First-principles data

Formula; Space group; System; measured; Theory; Remark; Result
BaAg2SiS4; I222; -; -; DFT (r2SCAN); -; volume 23 Å3/atom
haydeeite (Cu3Mg(OH)6Cl2); -; scheme: MBD-FI, parts: layers; -; HSE06+MBD-FI (on r2SCAN+U+rVV10's structures); -; HSE06 exfoliation energy per unit area with many-body dispersion (MBD-FI) 38.0 meV Å⁻²
monoclinic zirconium dioxide; P2_1/c; point defect Nb(Zr); -; the study of a defect in HSE06 (with r2SCAN's lattice and size correction); -; "acceptor transition level of the defect above the valence band maximum (HSE06) 4.32 eV; depth of the deepest CTL from the closest band edge (HSE06 hybrid functional) 1.60 eV; dopant donor level below the CBM (HSE06) 1.60 eV"
RhSi; P21/c; (100) surface; -; DFT (r2SCAN); -; γ_surf 1.7 J m-2
cubic Ni-Ti-Sn compound Ni2TiSn; Fm-3m; (110) facet; -; RPBE; -; DFT-RPBE adsorption energy E_ads of H -0.72 eV
orthorhombic calcium titanate; Pnma; gap: G0W0, wavelength: 589, thickness: 500; electronic permittivity = 6 (from n squared); r2SCAN with independent particles and G0W0's gap; -; "polarization anisotropy of the absorption onset 0.01 eV; abs. coeff. (589 nm) 0.00 per μm; photovoltaic efficiency limit for an absorber thickness of 500 nm 0.0 %; high-frequency dielectric constant ε∞ in the independent-particle approximation 4.82; V-number 22.0"
MnP4O11; P21/c; -; volume = 13.73 Å³/atom (diffraction); r2SCAN+U; -; volume 14 Å3/atom
orthorhombic Zr-Hg-In compound Zr2Hg3In3; Pmmm; -; -; r2SCAN+rVV10; -; "elongation of the Wulff polyhedron 1.01; flatness of the equilibrium crystal habit 1; surface energy weighted by Wulff facet area fractions 1.26 J m-2; 5 nm particle formation energy -0.110 eV/atom; equilibrium morphology sphericity 0.95"
Eu2CdTl; Fm-3m; -; -; r2SCAN+rVV10; -; "largest atomic magnetic moment 6.93 Bohr magnetons; Js 0.00 T; modulus of the electron spin polarization P(EF) 0.00 %; magnetic energy difference ΔE = E_other − EFM (lowest-energy other order) -43 meV per magnetic atom"
MgTiNi; P4/nmm; -; -; DFT (r2SCAN); -; formation energy -0.2 eV/atom
monoclinic magnesium mercury sulfide Mg2HgS3; Cc; -; -; r2SCAN+rVV10; -; "density 4.08 g/cm^3; energy above the convex hull of competing phases 56 meV atom⁻¹; cohesion energy 3.42 eV/atom"
tetragonal barium lutetium copper oxide Ba2LuCuO4; P4/mmm; (110) facet; -; DFT (r2SCAN); -; ionization energy 4.4 eV
tetragonal Ba-Cd-Tl compound BaCdTl3; I4mm; -; -; DFT (r2SCAN); -; formation energy -0.3 eV/atom
orthorhombic strontium zirconium oxide Sr3Zr2O7; Ccce; -; -; hybrid DFT (HSE06); -; "theoretical minimum vertical gap between the valence and conduction bands 5.51 eV; density 5.25 g/cm^3; energy above the convex hull of competing phases 13 meV atom⁻¹"
SrZnSiS4; Ama2; -; -; hybrid DFT (HSE06); -; volume 23 Å3/atom
orthorhombic zirconium cadmium oxide Zr3CdO; Cmcm; -; -; DFT (r2SCAN); -; formation energy -1.2 eV/atom
spinel CdSc2Se4; -; -; -; DFT (r2SCAN); -; formation energy -1.6 eV/atom
LaNd3Ga4O12; Pm; -; -; DFT (r2SCAN); -; "density 7.44 g/cm^3; energy above the convex hull of competing phases 2 meV atom⁻¹"
hexagonal palladium boride Pd7B3; P6_3mc; -; -; DFT (r2SCAN); -; theoretical energy gap 0.0 eV
rhombohedral Ti-V-Mo compound Ti2VMo2; R-3m; -; -; DFT (r2SCAN); the magnetic order is undecided; net magnetic moment μ 0.1 μB per atom
cubic yttrium germanide Y4Ge3; I-43d; compare: mixture; -; LDA against the same mixture relaxed again; -; formation energy with respect to competing phases (LDA) -13 meV atom⁻¹
hexagonal Ca-Sm-Ga compound CaSmGa; P6_3/mmc; (11-24) facet; -; DFT (r2SCAN); on (11−24); Ea(NH3(g) dissociative adsorption, r2SCAN) 0.00 eV
orthorhombic Gd-Co-Ga compound GdCoGa2; Cmcm; -; -; DFT (r2SCAN); -; K0 91 GPa
Ba3Pt; R-3; -; -; DFT (r2SCAN); -; volume 52 Å3/atom
orthorhombic ytterbium manganite; -; -; -; r2SCAN+U; -; "density 8.37 g/cm^3; energy above the convex hull of competing phases 25 meV atom⁻¹; N(EF) 0.65 per eV per atom"
monoclinic lithium nickel aluminum oxide LiNi3AlO5; Cm; -; -; r2SCAN+U; -; formation energy -1.9 eV/atom
trigonal strontium bismuth selenide Sr2Bi2Se5; P-3m1; point defect F(i); -; the study of a defect (r2SCAN+rVV10, against HSE06's band edges); -; "mid-gap defect formation energy in the most favourable chemical-potential limit 0.48 eV; ΔEf of the interstitial (EF at mid-gap, μ of the pure element) -3.62 eV"
Pd6Ag3Te; P21/m; interstitial He; -; DFT (r2SCAN); -; "interstitial helium binding energy -2.56 eV; ΔV on adding one He atom 14.9 Å^3; net spin moment change of the simulation cell after inserting one helium atom 0.00 Bohr magnetons"
tetragonal Ba3Sc2O5Se; P4/mmm; -; -; DFT (r2SCAN); -; net magnetic moment μ 0.0 μB per atom
monoclinic CsCu(SO4)2; C2/m; -; -; r2SCAN+U; -; volume 15 Å3/atom
hexagonal lithium tin nitride LiSnN; P6_3mc; (10-11) facet; -; r2SCAN+rVV10; may be polar; γ_surf 0.7 J m-2
tetragonal Hf-Tc-Ga compound Hf2TcGa2; P4/mbm; (110) facet; -; DFT (r2SCAN); -; γ_surf 2.3 J m-2